DFT results

At the PET-OMAD-S (machine-learned potential) level, ordered W$_{0.5}$Mo$_{0.5}$N in P-6m2, no. 187 shows a volume per atom of 9.9 Å³ per atom.

According to DFT (PBEsol), Sn2Si3Ge5 in I-4m2 (-1.6% uniaxial strain along [110]) has a volume per atom of 23.7 Å³ per atom.

According to DFT (r2SCAN), WIrCoAl in P4mm, no. 99 has an electronic density of states near the Fermi level (within about 0.2 eV) of 0.353 states/eV per atom and a ⟨v$_F$⟩ of 5.070 10⁵ m/s.

At the DFT (PBEsol) level, CaPbZrTiO$_6$ in Amm2, no. 38 (remark: doubtful) shows an electron effective mass of 0.91 mₑ.

According to PBE+D3(BJ), Ba$_2$CuSe$_3$ in P-6, no. 174 has a volume per atom of 38.7 Å³ per atom.

According to PET-MAD-S 1.6 (machine-learned potential), Na6LiAuS4 in C2/m (remark: without LO-TO splitting) has a highest-frequency Γ mode without LO–TO splitting of 487 cm^-1.

At the PET-OMat-S (machine-learned potential) level, CuCo$_2$Ni in Pmm2, no. 25 shows a B$_0$ of 189 GPa.

At the PET-OMAD-S (machine-learned potential) level, In2GeSiO7 in Cm (-1% uniaxial strain along [100]) shows a volume per atom of 12.4 Å³ per atom.

At the PET-OMat-S (machine-learned potential) level, Ta2MoC3 in C2/m (+0.75% uniaxial strain along [001]) shows a volume per atom of 11.0 Å³ per atom.

According to PET-OMAD-S (machine-learned potential), InAlBi2 in R-3m (-1.5% uniaxial strain along [0001]) has a volume per atom of 27.6 Å³ per atom.

According to DFT (PBE), Ba$_2$BiSbO$_6$ in Fm-3m, no. 225 has a lattice constant a of 8.674 Å, a mass density of 7.139 g cm⁻³, a mean distance to the closest neighbouring atom of 2.260 Å, a shortest Sb–neighbor distance in the first coordination shell of 2.021 Å and a first-shell Sb bond distance (max.) of 2.021 Å. In the lab, Ba2BiSbO6 (Fm-3m) shows a = 8.579 Å (diffraction).

At the HSE06@PBE level, SbIn3O6 in R3 shows a calculated energy gap of 2.19 eV.